Calculated properties

With PBEsol, we obtain for Zr5Al2 [C2/m, no. 12] (under an applied pressure of 6 GPa) a cell volume per atom of 19.2 Å^3/atom.
With HSE06, we obtain for BeCd3S2Se2 [R3m, no. 160] a cell volume per atom of 24.2 Å^3/atom.
With r2SCAN, we obtain for Ge2N2O [I4/mmm] a cell volume per atom of 13.2 Å^3/atom. In experiments on Ge2N2O (Cmc21), the volume is 13.68 Å³/atom (diffraction).
Calculations on SrScAgSe3 [Cmcm] with BLYP yield a cell volume per atom of 25.8 Å^3/atom.
With r2SCAN, we obtain for Nb2Ru [Fmmm] a cell volume per atom of 16.5 Å^3/atom.
With BEEF-vdW, we obtain for GaAl3N3P [Amm2] a cell volume per atom of 13.1 Å^3/atom.
Calculations on ordered Mg0.25Cd0.5Zn0.25Te [Pmm2, no. 25] with PET-MAD-S 1.6+D3(BJ) (machine-learned potential) yield a cell volume per atom of 32.4 Å^3/atom.
With r2SCAN, we obtain for BAl3Sb4 [R3m, no. 160] (under an applied pressure of 1 GPa) a cell volume per atom of 26.3 Å^3/atom.
With HSE06+D3(BJ), we obtain for AsSeF [P2_1/m, no. 11] a cell volume per atom of 20.5 Å^3/atom.
With LDA, we obtain for ordered Cs1.5Rb0.5Te [P-4m2, no. 115] a cell volume per atom of 52.2 Å^3/atom.
With r2SCAN+rVV10, we obtain for NaAsS2 [Pm] a cell volume per atom of 21.9 Å^3/atom. Experimentally, NaAsS2 (P21/c) has a volume of 23.00 Å³/atom (diffraction).
Calculations on ordered Rb0.5Li0.5GaS2 [I-4, no. 82] ((100) in-plane biaxial strain of +2%) with PET-OMAD-S (machine-learned potential) yield a cell volume per atom of 23.9 Å^3/atom.
Calculations on ordered Si0.5Ge0.5 [Imm2, no. 44] ((001) in-plane biaxial strain of -0.8%) with LDA yield a cell volume per atom of 21.9 Å^3/atom.
With HSE06, we obtain for Ca2CoPtN2 [Pmmm, no. 47] a cell volume per atom of 15.6 Å^3/atom.
With MS2, we obtain for ScZrRuPt [F-43m, no. 216] ((001) in-plane biaxial strain of +1%) a cell volume per atom of 17.3 Å^3/atom.
With HSE06, we obtain for B4As3N [P-43m, no. 215] a cell volume per atom of 11.4 Å^3/atom.